DFT results

When CdTe (F-43m) is measured, the band gap is 1.44 eV. According to r2SCAN+D3(BJ)-ATM, zinc-blende CdTe (space group #216) has a theoretical width of the largest electronic gap close to E_F of 1.212 eV and a theoretical energy of the lowest unoccupied state relative to the highest occupied state of 1.212 eV.
According to hybrid DFT (HSE06), a Bi substitutional on Te (site 1 of 5) in ZnCd2MgTe4 (space group #5) (1 in 16) has a theoretical width of the largest electronic gap close to E_F of 1.515 eV and a theoretical energy of the lowest unoccupied state relative to the highest occupied state of 0.000 eV.
According to MN12-L, a S substitutional on O (site 1 of 4) in Zn2Si3O8 (space group #12) (1 in 24) has a theoretical width of the largest electronic gap close to E_F of 3.671 eV and a theoretical energy of the lowest unoccupied state relative to the highest occupied state of 3.671 eV.
At the hybrid DFT (HSE06) level, a P substitutional on O (next to 2 Al and 2 Mg) in CaTi2O4-type Al2MgO4 (1 in 40) shows a theoretical width of the largest electronic gap close to E_F of 2.417 eV, a theoretical energy of the lowest unoccupied state relative to the highest occupied state of 2.417 eV, a cell spin magnetic moment of 1 μ_B and a largest on-site spin moment of 0.408 μ_B.
At the PBEsol+D3(BJ) level, a K substitutional on Ca in Al2CaO4 (space group #11) (1 in 4) (remark: doubtful: the moment doesn't fit the electron count, so bands are partly filled on this k-mesh) shows a theoretical width of the largest electronic gap close to E_F of 5.104 eV and a theoretical energy of the lowest unoccupied state relative to the highest occupied state of 0.000 eV.
According to hybrid DFT (HSE06), the neutral Ga vacancy (site 4 of 4) in AlGa2P3 (space group #8) (36-atom cell) (remark: doubtful: the moment doesn't fit the electron count, so bands are partly filled on this k-mesh) has a theoretical width of the largest electronic gap close to E_F of 1.313 eV, a theoretical energy of the lowest unoccupied state relative to the highest occupied state of 0.000 eV, a cell spin magnetic moment of 1.5 μ_B and a largest on-site spin moment of 0.394 μ_B.
At the DFT (r2SCAN) level, a neutral Cd vacancy (site 1 of 7) in Cd7S2Te5 (space group R3m) (42-atom cell) shows a theoretical width of the largest electronic gap close to E_F of 0.551 eV and a theoretical energy of the lowest unoccupied state relative to the highest occupied state of 0.000 eV.
According to HSEsol, Sn2Se3Te (space group Pm) has a theoretical width of the largest electronic gap close to E_F of 0.330 eV and a theoretical energy of the lowest unoccupied state relative to the highest occupied state of 0.330 eV.